Calculated properties

[SevenNet-l3i5 (machine-learned potential)] rhombohedral BGaZr2 (R-3m, rhombohedral): shear modulus (Hill average) = 38.43 GPa, Young's modulus (Hill average) = 102.8 GPa, elastic constant C11 = 154.8 GPa, elastic constant C12 = 67.56 GPa, elastic constant C13 = 93.24 GPa, elastic constant C33 = 135.6 GPa
[HSE06] Nb2Co4Al3 (P-3m1): net moment = 0.69 μB per atom
[TASK] tetragonal AuCs2H5 (I4mm, tetragonal), -3% (001) biaxial strain, out-of-plane dimension fixed: hole mass (harmonic mean over directions) = 1.631 m_e
[BLYP] orthorhombic MoRu3 (Pmm2, orthorhombic), +1% uniaxial strain parallel to [010]: density of states within about 0.2 eV of the Fermi level = 0.941 states/eV per atom, mean Fermi velocity = 4.578 10⁵ m/s
[SevenNet-0 (machine-learned potential)] Mn14FeGa (Amm2): lowest optical phonon at the zone centre (negative if imaginary) = 58.21 cm⁻¹
[AM05] CaInCl3 (R3m): mean electron mass = 0.67 electron masses
[PBEsol] AlB2-type CrB2 (P6/mmm), +1% biaxial strain in the (0001) plane: strain normal to the (0001) plane = -2.082 %
[r2SCAN] hexagonal Ba2KRbSb2 (P-6m2, hexagonal), same cell size and shape as CsKBa2Sb2: mean distance to the nearest neighbour = 3.608 Å, mean distance from the Rb site to its 14 nearest neighbours = 3.987 Å
[rVV10] triclinic C6H4F8N2O6 (P-1, triclinic), 0.5 GPa: volume = 10.1 Å³ per atom [lab value: C6H4F8N2O6 (P-1) at ambient pressure: volume 11.69 Å³/atom (293 K, diffraction)]
[PBEsol] CrAg3S4 (P-43m): density = 4.116 g/cm³, mean distance to the nearest neighbour = 2.299 Å, lattice constant a = 5.880 Å, mean distance from the S site to its 4 nearest neighbours = 2.392 Å
[PET-OMat-S (machine-learned potential)] orthorhombic CGaRu2Y (Cmcm, orthorhombic) (remark: without LO-TO splitting): top optical phonon = 882 cm⁻¹
[PBEsol] orthorhombic Co2NbRu2W (Imm2, orthorhombic): density of states within about 0.2 eV of the Fermi level = 1.475 states/eV per atom, spin polarisation near the Fermi level = -0.57 %, largest spin moment on one atom = 0.225 μB
[HSE06] rhombohedral RhTa (R-3m, rhombohedral): energy of formation = -0.26 eV per atom
[HSE06] monoclinic Co2Cu3Ni6Ru4 (C2/m, monoclinic), -2.25% uniaxial strain parallel to [010] (remark: doubtful: the cells may be in different spin or electronic states, so their differences needn't come from the stated change): volume = 12.2 Å³ per atom
[HSE06] orthorhombic manganese diselenide (MnSe2) (Cmmm, orthorhombic): density of states within about 0.2 eV of the Fermi level = 0.550 states/eV per atom, largest spin moment on one atom = 3.775 μB [lab value: MnSe2 (pyrite, Pa-3): ordered moment 5 μB (for Mn)]
[HSE06] orthorhombic Ag2LiSe4Ta (P222, orthorhombic) (remark: doubtful: it includes the strain energy of another functional's geometry): energy relative to the P-42m order = 81.31 meV/atom